{"compound": "tetragonal Hf2SrBa2O7", "space_group": "I4/mmm", "method": "DFT-PBEsol", "volume [Å³/atom]": 15}
{"compound": "tetragonal Ga5PAs4", "space_group": "I-4m2", "method": "AM05", "volume [Å³/atom]": 22}
{"compound": "monoclinic Cs2SiS3", "space_group": "C2/m", "system": "uniaxially strained by -2.25% along [010]", "method": "DFT-r2SCAN", "volume [Å³/atom]": 33}
{"compound": "rhombohedral Te", "space_group": "R-3", "method": "DFT-PBEsol", "remark": "doubtful: two programs disagree under PBEsol", "volume [Å³/atom]": 33, "experiment": "Te (P3121): volume = 33.99 Å³/atom (diffraction)"}
{"compound": "tetragonal BSi2As", "space_group": "I-42d", "method": "PET-OMAD-S (machine-learned potential)", "volume [Å³/atom]": 16}
{"compound": "tetragonal In4PAs3", "space_group": "P-4m2", "method": "DFT-r2SCAN", "volume [Å³/atom]": 28}
{"compound": "orthorhombic SnMg2O4", "space_group": "Pbam", "method": "rigid-ion Morse (force field)", "volume [Å³/atom]": 11}
{"compound": "rhombohedral AlBAs2", "space_group": "R3m", "method": "vdW-DF-cx", "volume [Å³/atom]": 18}
{"compound": "tetragonal InAuSc2", "space_group": "P4/mmm", "system": "pressure: 1 GPa", "method": "HSE03", "volume [Å³/atom]": 21}
{"compound": "trigonal Ga2InPSb2", "space_group": "P3m1", "system": "pressure: 4 GPa", "method": "r2SCAN+SOC", "volume [Å³/atom]": 26}
{"compound": "orthorhombic MoHf3", "space_group": "Immm", "method": "r2SCAN+SOC", "volume [Å³/atom]": 20}
{"compound": "trigonal Mo3S3Se2Te", "space_group": "P3m1", "system": "uniaxially strained by +1.6% along [1-100]", "method": "GFN1-xTB (tight binding)", "remark": "doubtful: it relaxed to a cell whose proportions differ from the given one's by over 8%", "volume [Å³/atom]": 19}